LDA run on K2TaCl6 in Fm-3m, +1% biaxial strain in the (110) plane finished: calculated band gap = 0.00 eV
r²SCAN run on CuInTe2 in I-42d finished: calculated band gap = 0.44 eV [observed: band gap 0.95 eV]
GGA-PBEsol run on tetragonal HfZr4C4P in I4/mmm, #139 finished: calculated band gap = 0.00 eV
SCAN0 run on monoclinic KGeVCl6 in C2, #5, spins up-up-down-down finished: calculated band gap = 3.04 eV
DD-RSH-CAM run on tetragonal RbMgCuTe2 in I-4m2, #119 finished: calculated band gap = 3.29 eV
HSE06+D3 run on orthorhombic C4H12Si in Pnma, #62, at 8 GPa finished: calculated band gap = 7.89 eV
HSE run on orthorhombic Al8SiCN4S2 in Amm2, #38, -4.5% uniaxial strain along [100] finished: calculated band gap = 0.00 eV
evGW0@r2SCAN run on triclinic C15H10O2 in P-1, #2, at 2 GPa finished: calculated band gap = 3.40 eV
PBEsol+DMFT run on monoclinic Ti6C3S2 in C2/m, #12, +2% biaxial strain in the (100) plane finished: calculated band gap = 0.00 eV
GGA-PBEsol run on orthorhombic Ta2O5 in Pbam, #55 finished: calculated band gap = 2.94 eV [observed: Ta2O5 (phase not stated): band gap 4.1 eV (approximate value)]
LAK run on monoclinic Ag2ZnSiSSe3 in Cm, #8 finished: calculated band gap = 1.65 eV
HSE run on Co3Cu2AgSb6 in R-3 finished: calculated band gap = 0.00 eV
HSE run on monoclinic Pb4Sn3S6Se in Cm, #8, -1% uniaxial strain along [010] finished: calculated band gap = 0.41 eV
HSE run on Rb2PbCd2Se4 in C2/m, at 4 GPa finished: calculated band gap = 1.95 eV
PBEsol+DMFT run on monoclinic Ta2CrFeRu2 in C2/m, #12, +3% uniaxial strain along [100] finished: calculated band gap = 0.00 eV
HSE run on tetragonal UPd2Si2 in I4/mmm, #139, +3.6% biaxial strain in the (001) plane finished: calculated band gap = 0.00 eV [observed: unstrained UPd2Si2 (ThCr2Si2 type, I4/mmm): band gap 0 eV (a metal, no gap)]
HSE12s run on rhombohedral W3VCrN5 in R3m, #160, at 1.5 GPa (remark: not the ground state) finished: calculated band gap = 0.00 eV
HSE06+D3(BJ) run on tetragonal CH4N2Se in P4/nmm, #129 finished: calculated band gap = 4.78 eV
r²SCAN run on VNbWRu3 in P4mm, +1.6% biaxial strain in the (001) plane, other dimensions held finished: calculated band gap = 0.00 eV
evGW0@r2SCAN run on tetragonal Sr2FeNbO6 in I4/m, #87 (remark: not the ground state) finished: calculated band gap = 3.05 eV [observed: Sr2FeNbO6 (cubic double perovskite, Fm-3m): band gap 2.06 eV]
vdW-DF3-opt1 run on monoclinic C3H9ClSi in P21/m, #11 finished: calculated band gap = 5.69 eV
GGA-PBEsol run on scheelite-type ScVO4, -0.8% uniaxial strain along [110] finished: calculated band gap = 2.28 eV [observed: unstrained ScVO4 (I41/amd): optical gap 3.49 eV (77 K, lowest band of the luminescence excitation spectrum)]
GGA-PBEsol run on tetragonal Rh3Ru5 in I-4m2, #119 finished: calculated band gap = 0.00 eV
LDA run on monoclinic ordered Sn0.6Ge0.4 in Cm, #8, +2.4% shear strain between [100] and [010] finished: calculated band gap = 0.00 eV
HSE run on tetragonal RbCaCl3 in P4/mbm, #127, on the lattice of RbSrCl3 finished: calculated band gap = 6.13 eV
GW (G0W0@PBEsol) run on rhombohedral Tl3AsSe3 in R3m, #160, +0.75% uniaxial strain along [1-100] finished: calculated band gap = 0.70 eV [observed: unstrained Tl3AsSe3 (R3m): band gap 1.3 eV]
GGA-PBEsol run on tetragonal HfPdCu in I4mm, #107 finished: calculated band gap = 0.00 eV
HSE run on monoclinic Cu3AsCl3 in Pm, #6 finished: calculated band gap = 0.00 eV
BEEF-vdW run on orthorhombic Rh3Co2 in Cmmm, #65 finished: calculated band gap = 0.00 eV
HSE run on Sr4Bi2S in I4/mmm finished: calculated band gap = 0.85 eV
LDA run on triclinic HfPtSe4 in P-1, #2 finished: calculated band gap = 0.21 eV
SG4 run on orthorhombic BeCd3Se2Te2 in Pmm2, #25 finished: calculated band gap = 0.68 eV